crystal & space group & theory & computed band gap by HISS [eV] & computed excess of the least direct gap over the band gap by HISS [eV] & measured \\
\hline
RbScSe2 & R-3m & HISS & 2.72 & 0.86 & - \\
GeIrTa & F-43m & HISS & 1.93 & 1.01 & band gap = 1.64 eV (cubic half-Heusler (LiAlSi-type), ceramic, 300 K, UV-vis diffuse reflectance) \\
Cs2Sn4Sr & P2_1/m & HISS & 1.26 & 0.22 & - \\
H2KN2 & C2/m & HISS & 3.68 & 0.26 & - \\
BiCaCs & P4/nmm & HISS & 1.75 & 0.15 & - \\
Zr2I3Cl & P21/m & HISS & 0.50 & 0.06 & - \\
orthorhombic dicalcium stannide & - & HISS & 0.50 & 0.00 & band gap = 0.9 eV (298 K) \\